Calculated properties

- trigonal Hf₂Ti₂SSe₇ [P3m1], Ti_Hf (q = 0) (next to 3 S and 3 Se), supercell size: 36 atoms: HISS DOS within ~0.4 eV of EF 0.022 states/eV per atom
- β-diniobium carbide, La_Nb, with 16.7% lanthanum: PBEsol+DMFT long-time d-shell moment in the paramagnet (maximum over sites) 0.099 μB, maximum instantaneous local moment of a d shell 1.711 μB
- (100)-oriented orthorhombic CsGaP surface [Immm], 3.8 Å thick: DFT-HSE06 (remark: doubtful: it includes the strain energy of another functional's geometry) surface energy per unit area 0.46 J/m²
- (010)-oriented monoclinic SnGe₄C surface [Cm], 7.6 Å thick: DFT-HSE06 computed bandgap 0.61 eV
- delafossite AgInO2 [R-3m], Cd substituting for In, 1 in 7: DFT (LDA) max. atomic spin moment ms 0.079 μB
- hexagonal CaAl₂Si₂ [P6₃/mmc]: DFT (LDA) DOS within ~0.4 eV of EF 0.211 states/eV per atom
- trigonal Zr₅Te₆ [P3̄m1]: DFT-HSE06 (remark: doubtful: it includes the strain energy of another functional's geometry) ΔEf -1.05 eV/atom
- monoclinic RhSbSe₄ [C2/m]: PET-MAD-S 1.6+D3(BJ) (machine-learned potential) cell volume per atom 23.3 Å3/atom
- cubic trimanganese silicide [Fm3̄m], Sn_Mn (next to 8 Mn), site fraction 1/24: DFT-PBEsol (remark: doubtful) DOS within ~0.4 eV of EF 0.999 states/eV per atom, spin polarization around the Fermi energy 64.41 %, total spin magnetic moment of the cell 5.506 μB, max. atomic spin moment ms 2.341 μB
- TiNb7 [I4/mmm], (100) surface, 4.6 Å film: HSEsol (remark: doubtful: it includes the strain energy of another functional's geometry) surface energy per unit area 2.36 J/m²
- (100)-oriented tetragonal LaNiAs₂ surface [P4/nmm], 4.0 Å thick: DFT-PBEsol DOS within ~0.2 eV of EF 0.560 states/eV per atom
- (110)-oriented Heusler Rh₂CuSn surface, 8.7 Å thick: DFT (LDA) (remark: doubtful: it includes the strain energy of another functional's geometry) surface energy per unit area 1.98 J/m²
- hexagonal SrHOCl [P6₃mc]: DFT-r2SCAN cell volume per atom 18.6 Å3/atom
- In3Se4 [P-43m]: DFT-PBEsol Poisson's ratio from the Hill-averaged bulk and shear moduli 0.419
- trigonal Ba₃SrNb₂O₉ [P3̄m1], Lu_Nb, site fraction 1/4: DFT-PBEsol total spin magnetic moment of the cell 1.982 μB, max. atomic spin moment ms 0.470 μB
- (110)-oriented rutile titanium dioxide surface, 13.0 Å thick: DFT-HSE06 ionisation energy 8.35 eV [experiment: ionisation energy = 7.67 eV (single crystal, (110) face, UPS work function plus XPS valence-band edge)]
- ScGa2AlN4 [Amm2], neutral Al vacancy, 32-atom cell: DFT-r2SCAN average displacement of first-nearest-neighbor atoms away from the defect site 0.332 Å, largest host-atom relaxation distance 0.363 Å
- (010)-oriented orthorhombic MgCd₂Hg₂Te₅ surface [Imm2], 4.6 Å thick: DFT-HSE06 computed minimum vertical band gap 2.296 eV
- tetragonal Pt₉AlSn₂ [P4/mmm], V_Sn (q = 0), supercell size: 24 atoms: DFT-HSE06 DOS within ~0.4 eV of EF 0.503 states/eV per atom
- rhombohedral Ag₂RuBr₆ [R3̄]: BEEF-vdW Hill-averaged shear modulus GH 5.97 GPa, polycrystalline Young's modulus (Hill) 15.74 GPa, C11 35.46 GPa, C12 19.30 GPa, C13 5.68 GPa, C33 15.43 GPa
- (100)-oriented tetragonal Pr₂NBi surface [P4/nmm], 4.6 Å thick: DFT-r2SCAN (remark: doubtful: the result may have an error that comes from the set-up or the analysis) max. atomic spin moment ms 1.948 μB
- Sr8ZnBi5 [I-4]: DFT-r2SCAN length of lattice vector a 10.17 Å, c-axis lattice parameter 10.17 Å
- triclinic ZnAl₂Se₃Te [P1], Zn_Se (q = 0) (site 3 of 3), supercell size: 35 atoms: WC computed maximum gap around the Fermi energy 1.081 eV, computed electronic gap between occupied and empty levels 1.081 eV
- monoclinic LiFeSiO₄ [Pc], V_O (q = 0) (site 2 of 4), supercell size: 28 atoms: DFT-PBEsol total spin magnetic moment of the cell 18 μB, max. atomic spin moment ms 3.650 μB
- (110)-oriented tetragonal Sc₂FePt surface [P4/mmm], 9.0 Å thick: r²SCAN+rVV10 work function φ 3.63 eV
- trigonal Ga₂Al₂As₃Sb [P3m1], Be_Al (site 2 of 2), site fraction 1/8: DFT-r2SCAN energy of substitution 0.93 eV
- orthorhombic SnGe₁₃ [Imm2], V_Ge (q = 0) (site 2 of 7), 28-atom cell, Ge-rich growth conditions: DFT-HSE06 (remark: doubtful: it includes the strain energy of another functional's geometry) defect formation energy 2.22 eV
- monoclinic HfTi₃VN₅ [Cm], neutral vanadium-on-Ti antisite defect (site 3 of 3), 30 atoms per supercell, pure elements as reference: DFT-HSE06 (remark: doubtful: it includes the strain energy of another functional's geometry) defect formation energy 1.45 eV
- Mn₄GaAl, film, in (100) orientation,, ~8 Å slab cut parallel to {110} of the tetragonal parent structure, with Si occupying the outermost Al sites: DFT-PBEsol (remark: doubtful) DOS within ~0.2 eV of EF 0.757 states/eV per atom, spin polarization around the Fermi energy -3.53 %, max. atomic spin moment ms 2.080 μB
- Gd2ZnO4 [C2/m], Al substituting for Zn, 1 in 4: HISS (remark: doubtful: the cell isn't fully relaxed) computed maximum gap around the Fermi energy 2.451 eV, computed electronic gap between occupied and empty levels 1.613 eV, total spin magnetic moment of the cell 55 μB, max. atomic spin moment ms 6.930 μB
- trigonal Ti₅MoC₄Si₂ [P3m1]: DFT (LDA) DOS within ~0.4 eV of EF 0.324 states/eV per atom
- hexagonal Ti₆CuTe₂ [P6̄2m]: SevenNet-0 (machine-learned potential) bulk modulus 117 GPa